Computed values

Task: estimate the r²SCAN result for MgGeF6 (R-3).
Answer: shear modulus 40 GPa and Young's modulus 83 GPa

In the lab, AlN (P63mc) shows a volume of 10.43 Å³/atom (diffraction).
Task: estimate the r2SCAN+rVV10 result for aluminium nitride (No. 216).
Answer: volume 10.4 Å³/atom

Task: estimate the r²SCAN result for Mn2Fe3Al(1 1 1) surface (No. 65).
Answer: work function 4.10 eV

Task: estimate the r2SCAN+U result for YFeW2O8 (No. 2).
Answer: volume 12.0 Å³/atom

Q: What does r2SCAN+DMFT at 600 K with a fixed double counting, paramagnetic give for Ti10Ga3Sb3 (No. 189)?
A: The paramagnet's gap by DMFT is 0.0 eV, the mass enhancement by DMFT is 1.25, the electronic heat capacity coefficient γ by DMFT, per formula unit is 33.9 mJ/(mol K²), the instantaneous local moment by DMFT is 1.636 μB and the lasting local moment by DMFT is 0.17 μB.

Task: estimate the r²SCAN result for GdCo2Ni2B (No. 35).
Answer: shear modulus 69 GPa and Young's modulus 182 GPa

Task: estimate the r²SCAN result for Fe5Ga2B2 (No. 64).
Answer: density 7.50 g/cm³, energy above competing phases 74 meV/atom, cohesive energy 4.72 eV/atom and states at Fermi level 0.42 per eV per atom

Q: What does r²SCAN give for ScMgIn (No. 189)?
A: The calculated band gap is 0.00 eV.

Q: What does r²SCAN give for PuMo2Si2C (P4/mmm)?
A: The volume is 15.6 Å³/atom.

Task: estimate the r²SCAN result for LiSrGaN2 (No. 12).
Answer: calculated band gap 2.52 eV

Q: What does r²SCAN give for hexagonal diyttrium dioxide sulfide?
A: The shear modulus is 71 GPa and the Young's modulus is 179 GPa.

When MoNiP (P-62m) is measured, the band gap is 0 eV (Fe2P type, a metal, no gap).
Task: estimate the r²SCAN result for MoNiP (No. 189).
Answer: calculated band gap 0.00 eV

Q: What does r²SCAN give for CaAg2O4 (No. 88)?
A: The calculated band gap is 1.33 eV.

Experiment gives ZrFe2 (Fd-3m) a bulk modulus of 129 GPa (polycrystal, sound velocities).
Q: What does r²SCAN give for C15 ZrFe2?
A: The bulk modulus is 135 GPa.

Q: What does r²SCAN give for Zr2CuGe4(1 0 0) surface (No. 38)?
A: The work function is 4.21 eV.

Q: What does r2SCAN+rVV10 give for Ag2ZnSiTe4 (No. 82)?
A: The density is 5.78 g/cm³, the energy above competing phases is 0 meV/atom and the cohesive energy is 3.03 eV/atom.

Q: What does r2SCAN+D4 give for ethenetetracarbonitrile (No. 14)?
A: The lattice energy is 86.6 kJ/mol.

Task: estimate the r2SCAN+DMFT at 600 K, paramagnetic result for orthorhombic trinickel bis(arsenate).
Answer: largest instantaneous local moment along one axis by DMFT 1.91 μB, paramagnet's largest lasting local moment along one axis by DMFT 1.88 μB and gap of the paramagnet by DMFT 4.38 eV

Q: What does ab initio molecular dynamics (r2SCAN, at a learned potential's melting point) give for TiWB2 (No. 38) (remark: with its light atoms made heavier)?
A: The mean diffusion coefficient of the melt's atoms at the calculated melting point, by ab initio dynamics is 2.6 10⁻⁵ cm²/s.

Task: estimate the r²SCAN result for ZnGaAlTe4 (No. 82).
Answer: volume 31.0 Å³/atom

Task: estimate the r2SCAN+rVV10 result for LiBi2Cl7(1 0 -1) surface (No. 2).
Answer: surface energy 0.16 J/m2

Q: What does derived from r2SCAN and from the RPA on the volume (on r2SCAN's orbitals) give for silver orthothiophosphate (No. 31)?
A: The shrinkage by the RPA is 1.4 %.

In experiments on FeSn (P6/mmm), the band gap is 0 eV (metallic, no gap).
Q: What does r²SCAN give for kagome iron monostannide (No. 191)?
A: The calculated band gap is 0.00 eV.

Task: estimate the r²SCAN result for rocksaline MgWN2.
Answer: shear modulus 214 GPa and Young's modulus 512 GPa

Q: What does r2SCAN+rVV10 give for CuSbS (No. 62)?
A: The density is 5.43 g/cm³, the energy above competing phases is 49 meV/atom and the cohesive energy is 3.51 eV/atom.

Task: estimate the r²SCAN result for CrTiO4 (No. 109) (bands: r2scan).
Answer: width W of the frontier d bands 1.38 eV, strongest hopping in the frontier d bands 0.213 eV and spread of the frontier d orbitals' levels 0.36 eV

Task: estimate the r²SCAN result for Ni5In(10-10) surface (No. 191).
Answer: surface energy 1.74 J/m2

Measurements on MgMoO4 (C2/m) find a band gap of 4.97 eV (single crystal, optical absorption edge).
Q: What does HSE06 give for beta-magnesium molybdate (No. 12)?
A: The calculated band gap is 5.20 eV.

Task: estimate the the RPA on formation and cohesion (on r2SCAN's orbitals) result for α-AgGaO2 (R-3m).
Answer: cohesive energy by the RPA 4.03 eV per atom and formation energy by the RPA -1.43 eV per atom

Task: estimate the r²SCAN result for Ho6NiSe5 (No. 12) (remark: 4f moments left out).
Answer: net magnetic moment 0.00 μB/atom

Q: What does r²SCAN give for rock-salt YN (Fm-3m)?
A: The shear modulus is 128 GPa and the Young's modulus is 308 GPa.

Q: What does r²SCAN give for FeRh4Ga5 (No. 123)?
A: The net magnetic moment is 0.00 μB/atom.